With DFT (PBEsol), we obtain for As2 Ca1 Co2 in P4/nmm, no. 129 a density of states within about 0.2 eV of the Fermi level of 0.617 states/eV per atom, a spin polarisation near the Fermi level of 10.83 % and a largest spin moment on one atom of 0.528 μB. When As2 Ca1 Co2 (I4/mmm) is measured, the ordered moment is 0.37 μB (for Co, 10 K, saturation magnetisation).
Calculations on the point defect v(S)⁰ (site 3 of 3) in S6 Se2 Sn3 Ti1 in P-3m1, no. 164 (36-atom simulation cell) with r2SCAN+D3(BJ) yield a calculated gap between filled and empty levels of 0.018 eV.
With DFT-LDA, we obtain for the (001) surface of BiAlO3 in Pcca (4.9 Å film) an electron affinity of 3.0 eV.
With HSE06 hybrid DFT, we obtain for Fe substituting for Mn (site 2 of 4) in Nb3WMn8 in P3m1 (1 in 24) (remark: doubtful: the cell isn't fully relaxed) a substitution energy of -30.2 eV.
With r2SCAN meta-GGA, we obtain for the point defect v(Pd)⁰ (15-fold site) in Al3 Pd5 in P6_3/mcm, no. 193 (32-atom simulation cell) a mean outward shift of the defect site's first shell of neighbours of -0.009 Å and a largest shift of a host atom of 0.215 Å.
With HSE06 hybrid DFT, we obtain for the (001) surface of Al1 B1 Ta1 in Cmcm, no. 63 (7.7-Å-thick slab) a work function of 4.1 eV.
With HSE06 hybrid DFT, we obtain for the point defect C(Se) (site 2 of 3) in wurtz-stannite Cu2CdSiSe4 (1/16 substitution) a calculated gap between filled and empty levels of 0.071 eV and a largest spin moment on one atom of 0.000 μB.
Calculations on the point defect v(Nb)⁰ (site 3 of 5) in Nb7 P8 Ta1 in Amm2, no. 38 (pure-element reservoirs, 32-atom supercell) with HSE06 hybrid DFT (remark: doubtful: it includes the strain energy of another functional's geometry) yield a formation energy of 5.2 eV.
Calculations on a neutral Te vacancy (site 2 of 3) in TiPtSTe3 in P3m1 (24-atom cell) with rVV10 yield a density of states within about 0.4 eV of the Fermi level of 0.757 states/eV per atom, a spin polarisation near the Fermi level of 12.18 %, a net spin moment of the cell of 0.549 μB and a largest spin moment on one atom of 0.193 μB.
With DFT (PBEsol), we obtain for the point defect Sc(Ti) in Ga6 Ti1 in P6_3/mmc, no. 194 (1/6 substitution) a substitution energy of -0.4 eV.
Calculations on the (100) surface of Ge2 O8 Ti1 Zr1 in Cmm2, no. 35 (9.6-Å-thick slab) with HSE06 hybrid DFT yield a calculated band gap of 2.8 eV.
With r2SCAN meta-GGA, we obtain for the point defect Ge(Bi) in Bi1 Ti6 Zn1 in Pm-3, no. 200 (1/4 substitution) a substitution energy of -1.4 eV.
Calculations on the (110) surface of AgMnBr3 in C2/m (11.5 Å film) with HISS yield a net magnetic moment of 1.0 μB/atom.
Calculations on the point defect In(Ge) in Ge1 Mn1 O5 Y1 in P-1, no. 2 (1/4 substitution) with SOGGA11 (remark: doubtful) yield a calculated widest gap near the Fermi level of 0.561 eV.
With r2SCAN meta-GGA, we obtain for the point defect Br(Cl) (3-fold site) in alpha-Y2NCl3 (1/12 substitution) a calculated widest gap near the Fermi level of 4.046 eV and a calculated gap between filled and empty levels of 4.046 eV.
With r2SCAN meta-GGA, we obtain for vanadium substituting for titanium in Ni1 Sb2 Ti3 Zr3 in P31m, no. 157 (1/9 substitution) a density of states within about 0.4 eV of the Fermi level of 0.878 states/eV per atom.
With LDA+U, we obtain for Au substituting for Ti in TiS3 in P21/m (1 in 8) (remark: doubtful: the moment doesn't fit the electron count, so bands are partly filled on this k-mesh) a net spin moment of the cell of 0.556 μB and a largest spin moment on one atom of 0.080 μB.
Calculations on the (0001) surface of Fe3 Ni1 in R-3m, no. 166 (4.0-Å-thick slab) with HISS yield a work function of 3.7 eV.
With DFT-LDA, we obtain for Hf1 N1 Zr2 in Immm, no. 71 a volume of 17 Å³/atom.
Calculations on the (11-20) surface of W2MoN3 in P-6m2 (8.5 Å film) with r2SCAN+rVV10 (remark: doubtful: it includes the strain energy of another functional's geometry) yield a surface energy of 2.3 J/m2.
With PET-OMAD-S (machine-learned potential), we obtain for the (010) surface of Hf2 N6 Sc1 Zr3 in C2/m, no. 12 (14.4-Å-thick slab) a surface energy of 3.1 J/m2.
Calculations on Pd1 Pt1 Se2 Te2 in P2_1/c, no. 14 with PET-MAD-S 1.6 (machine-learned potential) yield a bulk modulus of 90 GPa.
With DFT (PBEsol), we obtain for Ru3CuNiAl5 in Pm a volume of 13 Å³/atom.
Calculations on Cu4 Se5 Si2 Te1 in P1, no. 1 with DFT (PBEsol) yield a formation energy of -0.2 eV/atom.